Computed values

With PBEsol, we obtain for a (010) slab of Mn2Ir (around 7 angstroms thick, outermost iridium swapped out for cobalt) (remark: doubtful: the cells may be in different spin or electronic states, so their differences needn't come from the stated change) a net magnetization of 0.9 μB/atom.
With r²SCAN, we obtain for a neutral Te-on-Pb antisite defect (Te_Pb) (next to 6 Se) in Pb8SSe6Te in Cmmm, No. 65 (periodic cell with 32 atoms) an average outward displacement of the defect's nearest neighbors of -0.004 angstrom and a maximum displacement of a host atom from its unrelaxed position of 0.236 angstrom.
Calculations on the (1 0 0) facet of SrRh2Zn2 in I4/mmm, No. 139 (film thickness 10.6 Å) with MVS yield a work function Φ of 3.9 eV.
Calculations on PtPS in P2_13, No. 198 with PBEsol (remark: without LO-TO splitting) yield a highest-frequency Γ mode without LO–TO splitting of 399 1/cm.
With r2SCAN+rVV10+SOC, we obtain for Pb substituting for Sn (site 3 of 4) in NiAuSn6 in C2/m (1 in 24) (remark: doubtful) a density of states within about 0.4 eV of the Fermi energy of 0.446 states/eV per atom.
With r2SCAN+rVV10, we obtain for a neutral O monovacancy (V_O) (site 2 of 3) in a sheet of CuGeO3 (30-atom host supercell, chemical potentials taken from the elemental phases) (remark: not the ground state; doubtful: it includes the strain energy of another functional's geometry) a formation enthalpy of 3.6 eV.
Calculations on a substitutional Hg impurity at the Tl site (Hg_Tl) in Tl2SnF2Cl4 in C2/m, No. 12 (1 of 8 replaced) with PBEsol0 (remark: doubtful) yield a calculated maximum bandgap in the neighbourhood of the Fermi energy of 1.888 eV.
Calculations on a substitutional Hg impurity at the In site (Hg_In) in Zn2InPN4 in Pmn2_1, No. 31 (1 of 4 replaced) with PBEsol (remark: doubtful: the moment doesn't fit the electron count, so bands are partly filled on this k-mesh) yield a calculated maximum bandgap in the neighbourhood of the Fermi energy of 1.356 eV and a calculated E_gap (HOMO-LUMO) of 0.000 eV.
Calculations on rocksalt CaO in Fm-3m, No. 225 with SevenNet-0 (machine-learned potential) yield a volume of 14 A^3/atom. Experimentally, it has a volume of 13.91 Å³/atom (diffraction).
With Stillinger-Weber (force field), we obtain for the (1 0 0) facet of CdHg4STe4 in Imm2, No. 44 (film thickness 9.0 Å) a surface energy σ of 0.5 J/m2.
Calculations on a neutral C monovacancy (V_C) (site 3 of 7) in Hf3Nb3TiC7 in Cm, No. 8 (periodic cell with 42 atoms) with r²SCAN yield an average outward displacement of the defect's nearest neighbors of 0.118 angstrom and a maximum displacement of a host atom from its unrelaxed position of 0.156 angstrom.
With TASK, we obtain for a substitutional Sc impurity at the Zn site (Sc_Zn) (site 2 of 3) in 6H-ZnS in P6_3mc, No. 186 (1 of 18 replaced) a total spin magnetic moment of the cell of 1.003 μ_B and a highest spin moment of any atom of 0.699 μ_B.
Calculations on neutral interstitial Ca (Ca_i) in CaMg8Al4 in C2/m, No. 12 (periodic cell with 26 atoms) with revTPSS yield a density of states within about 0.4 eV of the Fermi energy of 0.439 states/eV per atom.
With PBEsol, we obtain for a neutral La vacancy in La2Pd4ZnAl3 in C222 (30-atom cell) a density of states within about 0.4 eV of the Fermi energy of 0.647 states/eV per atom.
With r2SCAN+D3(BJ), we obtain for Hf4Zr2S3 in P-1 an enthalpy of formation of -1.3 eV per atom.
With r²SCAN, we obtain for a (001) slab of Pt2Cu (around 11 angstroms thick, outermost platinum swapped out for aluminum) a density of states within about 0.2 eV of the Fermi energy of 0.525 states/eV per atom.